{"formula": "Fe14CoAl", "sg": "Cmmm", "xc": "DFT (r2SCAN)", "largest local moment [μ_B]": 2.83, "μ_0M_s [T]": 2.38, "abs(P(EF)) [%]": 37, "energy by which FM order is favored over the best competing order [meV per magnetic atom]": 99}
{"formula": "AgAlO2", "sg": "Pna21", "xc": "Boltzmann equation in the hybrid HSE06", "proportion of lattice thermal conductivity due to interband phonon tunnelling at 300 K (Boltzmann transport, HSE06) [%]": 23.71, "maximum-to-minimum directional phonon thermal conductivity ratio at 300 K from HSE06": 1.17, "smallest principal value of the lattice thermal conductivity tensor at 300 K (HSE06) [W m⁻¹ K⁻¹]": 1.88, "mean relative phonon linewidth at 300 K (HSE06) [%]": 4.8, "direction-averaged lattice thermal conductivity κ_lat at 300 K from the HSE06 phonon BTE [W m⁻¹ K⁻¹]": 2.08}
{"formula": "indium vanadate (InVO₄)", "sg": "Cmcm, orthorhombic", "xc": "DFT (r2SCAN)", "density [g/cm3]": 4.69, "formation energy with respect to competing phases [meV atom⁻¹]": -44, "crystal binding energy relative to isolated atoms [eV per atom]": 5.35, "experimental value": "InVO4 (phase not stated): density 4.61 g/cm³ (crystalline phase)"}
{"formula": "Ca2ScSbO6", "sg": "P21/c", "xc": "Boltzmann equation in the hybrid HSE06", "proportion of lattice thermal conductivity due to interband phonon tunnelling at 300 K (Boltzmann transport, HSE06) [%]": 8.08, "lattice thermal conductivity anisotropy ratio κ_max/κ_min at 300 K (BTE, HSE06)": 1.09, "lattice thermal conductivity along the least conductive direction at 300 K (BTE, HSE06) [W m⁻¹ K⁻¹]": 6.48, "mean relative phonon linewidth at 300 K (HSE06) [%]": 1.9, "direction-averaged lattice thermal conductivity κ_lat at 300 K from the HSE06 phonon BTE [W m⁻¹ K⁻¹]": 6.70}
{"formula": "In₅Se₈", "sg": "P4̄2m, tetragonal", "xc": "DFT (r2SCAN)", "average volume per atom [Å3/atom]": 30.8}
{"formula": "MgSn₂O₅", "sg": "Cmcm, orthorhombic", "xc": "r2SCAN with the gap of HSE06, with independent particles", "highest principal refractive index n_max (λ → ∞)": 1.84, "WDD single-effective-oscillator energy Eo [eV]": 9.7}
{"formula": "B20 FeGe", "sg": "P213", "xc": "DFT (r2SCAN)", "largest local moment [μ_B]": 2.26, "μ_0M_s [T]": 0.00, "abs(P(EF)) [%]": 0.00, "energy by which FM order is favored over the best competing order [meV per magnetic atom]": -16, "experimental value": "ordered moment 1 μB (for Fe), saturation moment per atom 0.5 μB (B20, bulk, field-saturated helimagnet)"}
{"formula": "Y₅GeS₄", "sg": "I4/m, tetragonal", "xc": "DFT (r2SCAN)", "phonon-limited resistivity at 300 K along the most conductive direction (r2SCAN) [μΩ cm]": 21.10}